DFT results

Al₅GaP₂As₄(010) surface in Cm, no. 8, 12.0 Å slab by RPBE → calculated band gap 1.12 eV
CsCdF3 in R-3m, Au substituting for Cd, under +3% of biaxial strain in the (111) plane (on the ordered crystal's own axes), 25% Au by PBE+D3 → net μ_spin per cell 1 μB, maximum atom-resolved spin moment 0.600 μB
HfCo₂Si₂(100) surface in I4/mmm, no. 139, 7.4 Å slab by PBEsol → DOS near EF (about ±0.2 eV) 0.966 states/eV per atom
cubic SrF2 in Fm-3m by r2SCAN+D4 → calculated band gap 7.60 eV
AlSrGe(11-20) surface in P-6m2, no. 187, 4.3 Å slab by PET-MAD-S 1.6 (machine-learned potential) → specific surface energy 0.88 J/m2
RbVCl3 in P63/mmc by PBEsol → maximum atom-resolved spin moment 2.491 μB; vs observed: ordered moment = 2.31 μB (for V, extrapolated to 0 K, by neutron scattering)
Pt₇Li in Fm-3m, no. 225 by vdW-DF-C09 → DOS near EF (about ±0.4 eV) 0.968 states/eV per atom
Cu₂Pt(11-20) surface in P-3m1, no. 164, 4.0 Å slab by PBEsol → DOS near EF (about ±0.2 eV) 0.835 states/eV per atom
Ge₂MoCrTe₆ in R3, no. 146, two-dimensional crystal, number of layers: 1 by PBE (remark: doubtful: it includes the strain energy of another functional's geometry) → formation energy per atom -0.02 eV/atom
IrLaSi₃ in I4mm, no. 107, V_Ir (q = 0) center, supercell size: 25 atoms by r2SCAN → avg. 1NN radial relaxation around the defect (+ outward, − inward) -0.018 Å, maximum host-atom displacement 0.254 Å
Sn₃In in Fm-3m, no. 225 by PET-MAD-S 1.6 (machine-learned potential) → maximum phonon frequency at Γ (simulation cell) 91.35 1/cm
Ca₄Cd₄AsP₃Cl₄ in P-6m2, no. 187 by PBE+D4 → formation energy per atom -1.09 eV/atom
rock-salt SrO(110) surface in Fm-3m, no. 225, 3.6 Å slab by r2SCAN → calculated minimum direct energy gap 2.265 eV; vs observed: bulk SrO (NaCl structure, Fm-3m): smallest direct gap = 5.79 eV (2 K, at X)
ZnMgO₂(001) surface in I4₁/amd, no. 141, 8.5 Å slab by SevenNet-l3i5 (machine-learned potential) → specific surface energy 0.68 J/m2
Pt₃Pd₅ in I4/mmm, no. 139 by WC → calculated band gap 0.00 eV
Sr2ZnTeO6 in Fm-3m by PBEsol → bulk modulus 142 GPa